First-principles data

* tetragonal Hf2KO6Sb in I-42m: PBEsol formation energy -2.69 eV per atom
* trigonal GeMg4O8Si in P3m1: PBEsol formation energy -2.63 eV per atom
* trigonal B5In3N8 in P3m1: PET-MAD-S 1.6 (machine-learned potential) (remark: doubtful: it includes the strain energy of another functional's geometry) formation energy 0.11 eV per atom
* orthorhombic Si4TaTi3 in Pmmm: PBE formation energy -0.45 eV per atom
* MoAs in P63/mmc: PBE formation energy -0.17 eV per atom
* tetragonal AlAs4Ga4N in I-4m2: PBE+D3(BJ) (remark: doubtful: it includes the strain energy of another functional's geometry) formation energy -0.21 eV per atom
* InGa7Te8 in P3m1: LDA (remark: doubtful: it includes the strain energy of another functional's geometry) formation energy -0.29 eV per atom
* Ta3Nb2C5 in R-3m: RPBE (remark: doubtful: it includes the strain energy of another functional's geometry) formation energy -0.65 eV per atom
* A15 Mo3Si in Pm-3n: PBE formation energy -0.32 eV per atom [lab value: formation enthalpy = -125.2 kJ/mol (298 K, combustion calorimetry)]
* cubic PdTe2 in Pa-3: vdW-DF-cx (remark: doubtful: it includes the strain energy of another functional's geometry) formation energy -0.25 eV per atom [lab value: PdTe2 (P-3m1): formation enthalpy = -75.75 kJ/mol (298.15 K, solution calorimetry)]
* cubic C3NV4 in Pm-3m: PET-OMat-S (machine-learned potential) formation energy -0.62 eV per atom
* hexagonal CrN3NbV in P-62m: LAK (remark: doubtful: it includes the strain energy of another functional's geometry) formation energy -0.91 eV per atom
* orthorhombic HfO4Si in Cmmm: LDA formation energy -3.28 eV per atom [lab value: HfO4Si (I41/amd): formation enthalpy = -2050 kJ/mol (powder, 298 K, drop solution calorimetry)]
* tetragonal Ag2H2Pd in I4/mmm: PBEsol formation energy 0.06 eV per atom
* trigonal AgAuSn2 in P-3m1: PET-OMat-S (machine-learned potential) formation energy -0.12 eV per atom
* tetragonal Al2NbRu4Ti in P4/mmm: PBEsol (remark: doubtful: it includes the strain energy of another functional's geometry) formation energy -0.70 eV per atom
* Li2CuCl3 in P-3m1: PET-OMat-S (machine-learned potential) formation energy -1.42 eV per atom
* tetragonal ordered Cd0.25Hg0.75Te in P-4m2: LDA (remark: doubtful: it includes the strain energy of another functional's geometry) formation energy -0.20 eV per atom
* trigonal C5GePb6 in P3m1: LDA formation energy 1.30 eV per atom
* tetragonal Cl2Cu in P4/mmm: PET-MAD-S 1.6 (machine-learned potential) (remark: doubtful: it includes the strain energy of another functional's geometry) formation energy -0.43 eV per atom [lab value: Cl2Cu (C2/m): formation enthalpy = -220.1 kJ/mol (298 K)]
* hexagonal AsBi2In2Y in P-6m2: PBE+D3(BJ) formation energy -0.21 eV per atom
* AlGa3O6 in R3: MACE-MPA-0 (machine-learned potential) formation energy -2.28 eV per atom
* monoclinic F4TlV in C2/c: PBE+U formation energy -2.87 eV per atom
* hexagonal AsTa in P63mc: rev-vdW-DF2 formation energy 0.23 eV per atom